First-principles data

| Compound | Symmetry | System | expt. | Theory | Remark | Result |
|---|---|---|---|---|---|---|
| BaNi2Si | Pmmn | - | - | r2SCAN | - | lowest q = 0 optical phonon frequency ν_opt (minus sign if imaginary) 52.32 cm^-1 |
| ZrNbB4 | Pmmm | SL with (m, n) = (1, 1) | - | PBEsol | - | computed E_gap 0.00 eV |
| HfWMo2Te8 | C2 | - | - | r2SCAN+rVV10 | - | computed E_gap 0.00 eV |
| Zr4Se7S | Cm | - | - | BEEF-vdW | - | computed E_gap 0.49 eV |
| GaGe5 | P-3m1 | - | - | PBEsol | - | c-axis resistivity–mean free path product 6.344 10⁻¹⁶ Ω m² |
| BaAgSeF | P4/nmm | uniaxially strained by +3% along [100], zero transverse strain | - | PBEsol | - | energy difference ΔE with respect to the unstrained lattice 5.897 meV/atom; uniaxial tensile stress (negative in compression) 2.853 GPa |
| ZnGa2SeSTe2 | P1 | -3% biaxial strain in the (100) plane | - | r2SCAN | - | cell volume per atom 25.7 A^3/atom |
| BaSr5O6 | P-62m | - | - | PBEsol | - | average high-frequency dielectric constant 4.127; long-wavelength index of refraction (isotropic average) 2.031; double refraction (ne − no) 0.049 |
| GaZrCN | R3m | - | - | HSE06 | - | formation energy -0.42 eV atom⁻¹ |
| Ag2RhO2F | P-3m1 | - | - | optB88-vdW | - | cell volume per atom 13.1 A^3/atom |
| YScO4 | Cm | - | - | LDA | - | average high-frequency dielectric constant 4.605; long-wavelength index of refraction (isotropic average) 2.146 |
| Co2TaSi2 | I4/mmm | - | - | PBEsol+DMFT | - | maximum long-time d-shell magnetic moment in the paramagnetic phase 0.108 μB; maximum short-time (τ = 0) d-shell moment 1.335 μB; mass enhancement factor 1.211 |
| Rh2GeSb | Pmc21 | - | - | PET-OMAD-S (machine-learned potential) | - | cell volume per atom 16.7 A^3/atom |
| Cu2CaSnSSe3 | Cm | - | - | AM05 | - | electron band mass 0.13 m₀ |
| Sc3IrGa2AlGe2 | Amm2 | - | - | r2SCAN | - | cell volume per atom 17.4 A^3/atom |
| CuCo2Al3 | P4/mmm | - | - | HISS | - | cell volume per atom 11.6 A^3/atom |
| half-Heusler ZrIrSb | - | (001) in-plane biaxial strain of -3.6%, no out-of-plane cell relaxation | - | LDA | - | energy difference ΔE with respect to the unstrained lattice 72.01 meV/atom; mean biaxial stress (tension positive) -16.98 GPa |
| TaTi2Ru3 | P4/mmm | - | - | PBEsol | without LO-TO splitting | highest-frequency Γ mode without LO–TO splitting 313 cm^-1 |
| BaGa2PbO6 | R-3 | - | - | MACE-MPA-0 (machine-learned potential) | - | Voigt–Reuss–Hill shear modulus 33.76 GPa; Hill-averaged Young's modulus 90.06 GPa; stiffness matrix element C11 190.1 GPa; stiffness matrix element C12 85.22 GPa; stiffness matrix element C13 40.24 GPa; stiffness matrix element C33 131.0 GPa |
| Cd2HgS2Te | I-4m2 | - | - | HSE06 | - | length of lattice vector a 4.348 Å; c-axis lattice parameter 18.20 Å; volumetric mass density 5.956 g/cm³; mean nearest-neighbour distance 2.617 Å |
| PtCuS2 | Pmna | - | - | PBEsol | - | formation energy -0.33 eV atom⁻¹ |
| ZnO | - | +1.6% isotropic strain within the (10-10) plane | unstrained ZnO (P63mc): volume = 11.90 Å³/atom (293 K, diffraction) | AM05 | - | cell volume per atom 12.0 A^3/atom |
| KClF6 | R-3 | +2.25% strain applied along the [11-20] axis | - | HSE06 | - | computed Eg^dir 4.446 eV |
| Pb2CdTeO6 | Fm-3m | - | - | mBEEF | - | electron band mass 0.36 m₀ |